We ran rev-vdW-DF2 on trigonal PbSiCSn (P3m1) and found that its DOS within ~0.4 eV of E_F is 0.338 states/eV per atom.
When monoclinic scandium yttrium tantalum oxide (ScYTa2O8) (C2) is calculated with DFT (PBEsol), the average Sc-site bond length (8 nearest neighbors) is 2.256 Å.
When monoclinic hafnium platinum sulfide (HfPtS4) (P2/m) is calculated with PBE+D3(BJ) (remark: without LO-TO splitting), the highest phonon wavenumber at q = 0 (without LO–TO splitting) is 347 1/cm.
We ran DFT (PBE) on 4H-Ge ([1-100], [11-20] shear strain component = +3.6%) and found that its minimum optical phonon frequency ω_min at the Γ point (imaginary modes negative) is 46.19 1/cm.
We ran r2SCAN meta-GGA on tetragonal zirconium titanium nitride (ZrTi4N5) (I4/m) ((001) plane strained biaxially by +2%) and found that its lattice parameter a is 6.963 Å, its c-axis lattice parameter is 4.298 Å, its ρ_calc is 5.622 g/cm³, its mean distance to the closest neighbouring atom is 2.121 Å, its shortest Ti nearest-neighbour distance is 2.115 Å and its longest Ti bond length in the first coordination shell is 2.240 Å.
We ran HSE06@PBE on Al3InN4 (Pm-3m) (at 3 GPa) and found that its calculated direct gap E_g,dir is 4.845 eV.
When hexagonal tantalum carbide (TaC) (P-62m) is calculated with SevenNet-0 (machine-learned potential), the formation energy from the elements is -0.22 eV/atom. In experiments on TaC (Fm-3m), the formation enthalpy is -144.1 kJ/mol (compiled thermochemical value).
When OsC2 (Pmmn) is calculated with PET-OMat-S (machine-learned potential), the average volume per atom is 12.1 Å^3/atom.
When Sn2HfS6 (P-3m1) is calculated with DFT-LDA, the effective mass of electrons is 0.49 m_0.
When orthorhombic beryllium cadmium oxide (BeCd2O3) (Imm2) is calculated with DFT (PBE), the effective mass of electrons is 0.15 m_0.
We ran MACE-MPA-0 (machine-learned potential) on trigonal tungsten molybdenum chromium nitride (W2MoCrN4) (P-3m1) (+1.5% strain applied along the [11-20] axis) and found that its average volume per atom is 9.7 Å^3/atom.
We ran DFT (PBEsol) on Heusler InPd2Sc (Fm-3m) and found that its DOS within ~0.2 eV of E_F is 0.508 states/eV per atom and its ⟨v_F⟩ is 6.428 10⁵ m/s.
We ran DFT-LDA on CdZnTe2 (P3m1) and found that its calculated direct gap E_g,dir is 0.606 eV.
When wurtzite LiBr is calculated with DFT-LDA, the calculated band gap is 4.63 eV. Measurements on LiBr (rock salt, Fm-3m) find a band gap of 7.6 eV (mostly low-temperature values).
We ran DFT (PBE) on α-GaPO4 ([1-100], [0001] shear strain component = +4.5%) and found that its calculated direct gap E_g,dir is 4.476 eV. In the lab, unstrained GaPO4 (P3121) shows a band gap of 7.1 eV.
When tetragonal SnGeO2 (P4/nmm) ((001) plane strained biaxially by +3%) is calculated with r2SCAN+rVV10, the average volume per atom is 16.0 Å^3/atom.
We ran DFT (PBEsol) on rhombohedral PbB2VO6 (R-3) and found that its average volume per atom is 11.1 Å^3/atom.
We ran DFT (PBE) on rhombohedral Ge2SeTe (R-3m) and found that its average volume per atom is 24.9 Å^3/atom.
When cubic intermetallic TaNbCr4 (F-43m) ((001) plane strained biaxially by -2%) is calculated with DFT (PBEsol), the DOS within ~0.2 eV of E_F is 1.017 states/eV per atom, the total energy per atom referenced to zero strain is 11.04 meV atom⁻¹ and the mean in-plane stress σ_∥ (positive = tensile) is -6.705 GPa.
We ran GW (G0W0 from PBE) on monoclinic HfGeSi2O8 (Pm) and found that its calculated direct gap E_g,dir is 3.960 eV.
When trigonal cadmium mercury telluride (Cd5HgTe6) (P3m1) is calculated with DFT (PBE), the hole effective mass m_h* harmonically averaged over directions is 0.122 m_0.
When tetragonal intermetallic Mg6CdSn (P4/mmm) is calculated with DFT (PBE), the formation energy from the elements is -0.10 eV/atom.
We ran DFT (PBE) on tetragonal lead hafnium tin oxide (Pb3HfSn2O9) (P4/mmm) (P = 2.5 GPa) and found that its average volume per atom is 13.9 Å^3/atom.
When Ba3ZrTi2O9 (Pmm2) (+2% uniaxial strain along [001]) is calculated with r2SCAN meta-GGA, the total energy per atom referenced to zero strain is 2.118 meV atom⁻¹ and the axial stress under uniaxial loading (tensile positive) is 2.660 GPa.